formula & symmetry & system & theory & remark & result & experimental value \\
\hline
KScHfTiO$_{6}$ & F$\bar{4}$3m, no. 216 & - & r²SCAN & doubtful & hole mass (harmonic mean over directions) 1.091 m_e & - \\
Sr$_{2}$SnTe$_{3}$ & P$\bar{3}$m1, no. 164 & - & GGA-PBEsol & - & elastic constant C13 30.02 GPa; elastic constant C33 59.23 GPa; elastic constant C44 34.37 GPa; Poisson's ratio (Hill average) 0.258; longitudinal speed of sound in a polycrystal 3.557 km/s; transverse speed of sound in a polycrystal 2.032 km/s & - \\
β-KrF$_{2}$ & - & P = 2 GPa & rVV10 & - & lowest optical phonon at the zone centre (negative if imaginary) 40.69 cm⁻¹ & - \\
CdBr2 & - & sheet, -1% uniaxial strain in its plane, at right angles to a shortest lattice vector & GGA-PBEsol & - & electron affinity 3.82 eV & - \\
Ca$_{5}$B$_{3}$O$_{9}$F & Cm, no. 8 & - & HSE & - & calculated band gap 6.02 eV & - \\
Zr$_{3}$Zn$_{4}$Si$_{2}$ & P$\bar{6}$2m, no. 189 & - & HSEsol+SOC & - & volume 16.2 Å³ per atom & - \\
spinel MgTi$_{2}$O$_{4}$ & - & +2.4% strain applied along the [111] axis & GFN1-xTB (tight binding) & - & density of states within about 0.4 eV of the Fermi level 1.122 states/eV per atom; energy relative to the unstrained cell 2.568 meV/atom; uniaxial stress, positive in tension 3.707 GPa & - \\
BaBiCuTe$_{3}$ & Cmcm, no. 63 & - & GGA-PBEsol & doubtful & hole mass (harmonic mean over directions) 0.612 m_e & - \\
CoNi2Ag3Al6 & Pm & - & GGA-PBEsol & - & density of states within about 0.4 eV of the Fermi level 0.323 states/eV per atom; spin polarisation near the Fermi level -4.04 %; largest spin moment on one atom 0.305 μB & - \\
CdZn$_{5}$SSe$_{5}$ & P3m1, no. 156 & - & Stillinger-Weber (force field) & - & volume 23.1 Å³ per atom & - \\
Hf$_{2}$BiN & R3m, no. 160 & - & GGA-PBEsol & - & volume 17.1 Å³ per atom & - \\
InSb & Pmna, no. 53 & - & r²SCAN & - & density of states within about 0.4 eV of the Fermi level 0.497 states/eV per atom & - \\
SnGeO$_{4}$ & Cmmm, no. 65 & -1.2% biaxial strain parallel to (100) & rigid-ion Morse (force field) & - & volume 10.5 Å³ per atom & - \\
Fe$_{13}$CoIr$_{2}$ & P4/mmm, no. 123 & - & GGA-PBEsol & - & bulk modulus 204 GPa & - \\
C10HgMn2O10 & P-1 & +1.5% biaxial strain in the (010) plane & HSE & - & calculated band gap 3.74 eV & - \\
ScAlSi$_{2}$ & P$\bar{3}$m1, no. 164 & - & PET-OMat-S (machine-learned potential) & - & volume 17.9 Å³ per atom & - \\
CsLiIrCl$_{6}$ & P312, no. 149 & - & MACE-MPA-0 (machine-learned potential) & - & volume 32.5 Å³ per atom & - \\
LiCrS2 & C2/m & - & mBJ & - & magnetic moment 0.00 μB per atom & - \\
Ba2NbIrO6 & Fm-3m & - & HSE & doubtful & hole mass (harmonic mean over directions) 1.670 m_e & - \\
3C-SiC & - & - & DFT-LDA & - & calculated smallest direct gap 4.532 eV & smallest direct gap 6.0 eV (3C, 298 K) \\
Li2PtH6 & Fm-3m & - & HSE & - & lattice constant a 6.662 Å; density 4.830 g/cm³; mean distance to the nearest neighbour 1.791 Å; shortest distance from H to its first shell of neighbours 1.629 Å; longest distance from H to its first shell of neighbours 1.629 Å & a = 6.768 Å (295 K, powder X-ray diffraction) \\
SnMgSSe & - & nanosheet, in-plane strain: +1.5%, biaxial & PET-OMat-S (machine-learned potential) & without LO-TO splitting & highest zone-center phonon 396 cm⁻¹ & - \\
Hf$_{2}$VRu & P4/mmm, no. 123 & - & rSCAN & not the ground state & formation energy -0.42 eV per atom & - \\
C2Cl4N3P & Cmcm & at 8 GPa & r²SCAN+D3(BJ) & - & lattice constant a 6.242 Å; lattice constant b 12.16 Å; lattice constant c 7.939 Å; density 2.633 g/cm³; mean distance to the nearest neighbour 1.544 Å; shortest distance from Cl to its first shell of neighbours 1.721 Å & - \\